Calculated properties

In experiments on YPO4 (I41/amd), the density is 4.307 g/cm³ (xenotime, 298 K) and a = 6.895, c = 6.028 Å (xenotime).
Q: What does PBEsol give for zircon-type YPO₄?
A: The density is 4.292 g/cm3, the mean distance to the closest neighbouring atom is 1.673 Å, the lattice parameter along the a axis is 6.883 Å, the lattice parameter c is 6.006 Å and the average nearest-neighbor distance at the 4-coordinate P site is 1.549 Å.

When unstrained NbB2 (C32, hexagonal, P6/mmm) is measured, the resistivity is 12 μΩ cm.
Q: What does r2SCAN give for AlB2-type NbB2 (P6/mmm) (+1% uniaxial strain along [0001], other dimensions held)?
A: The bulk resistivity at room temperature is 10.5 uOhm cm.

Q: What does r2SCAN give for NiSn₂ (P3̄m1, no. 164)?
A: The ΔEf is 0.05 eV/atom.

Task: estimate the PBE result for pyrite-type PtAs₂.
Answer: computed direct gap Eg,dir 1.033 eV

Q: What does PBEsol give for GaAl₂P₂As (P3m1, no. 156) (biaxial ε∥ = +3%, (0001) plane)?
A: The lowest zone-centre optic mode frequency (negative when imaginary) is 70.04 cm⁻¹, the average lattice thermal conductivity at 300 K is 30.91 W/(m K), the 300 K lattice thermal conductivity (LTC) transverse to the c axis is 34.72 W/(m K), the phonon thermal conductivity along the c-axis at 300 K is 23.29 W/(m K) and the average lattice thermal conductivity of the isotopically pure crystal at 300 K is 31.28 W/(m K).

Experiment gives Zn (P63/mmc) at ambient pressure a resistivity of 6 μΩ cm (along c, heading says room temperature, text says near 0 C). Experiment gives Zn (hcp, P63/mmc) at ambient pressure an electron–phonon coupling constant of 0.38. Experiment gives Zn (hexagonal, P63/mmc) at ambient pressure a resistivity of 5.9 μΩ cm (single crystal, in the basal plane, 298 K).
Task: estimate the PBEsol result for hcp Zn (P63/mmc) (at 5 GPa).
Answer: phonon-induced electrical resistivity parallel to the basal plane at 300 K 4.281 uOhm cm, e-ph resistivity at 300 K (I ∥ c) 4.650 uOhm cm, electron-phonon coupling constant λ 0.324 and mean free path of electrons at 300 K 22.15 nm

Task: estimate the LDA+SOC result for cubic perovskite CsHgF₃.
Answer: computed direct gap Eg,dir 2.455 eV

Task: estimate the SevenNet-0 (machine-learned potential) result for IrO2 (P42/mnm) (+2.4% biaxial strain in the (001) plane, other dimensions held).
Answer: strain energy Es 18.64 meV atom⁻¹ and mean biaxial stress (tension positive) 11.01 GPa

Q: What does PBEsol give for RuSe₂ (Pnnm, no. 58) (remark: without LO-TO splitting)?
A: The maximum zone-center phonon frequency (no LO-TO splitting) is 289 cm⁻¹.

Q: What does PBEsol give for HfTi₂N₃ (I4/mmm, no. 139)?
A: The C33 is 579.7 GPa, the C44 is 146.3 GPa, the Hill-averaged Poisson ratio is 0.236, the longitudinal wave velocity of the polycrystalline aggregate is 7.828 km/s, the vt (polycrystal) is 4.602 km/s and the θD from elastic constants is 702.0 K.

Task: estimate the PBEsol result for delta-Pd2Al3 (P-3m1).
Answer: bulk resistivity at room temperature 6.4 uOhm cm

Task: estimate the EAM (force field) result for Au₃Pb (Pm3̄m, no. 221).
Answer: average volume per atom 20.1 A^3/atom

Q: What does PBEsol give for Ti₂IrAl (P4/mmm, no. 123)?
A: The DOS within ~0.2 eV of EF is 1.010 states/eV per atom and the average electron speed at the Fermi level is 3.105 10⁵ m/s.

Task: estimate the r2SCAN result for antifluorite Mg₂Pb.
Answer: computed VBM–CBM gap 0.24 eV

As measured, unstrained NaNCO (R3m) has a volume of 13.93 Å³/atom (diffraction).
Task: estimate the LDA result for NaNCO (R3m, no. 160) (biaxial ε∥ = -1.2%, (0001) plane).
Answer: average volume per atom 12.7 A^3/atom

Task: estimate the vdW-DF-cx result for CuInO₂ (R3̄m, no. 166) (using the CuRhO₂ cell parameters).
Answer: computed direct gap Eg,dir 1.193 eV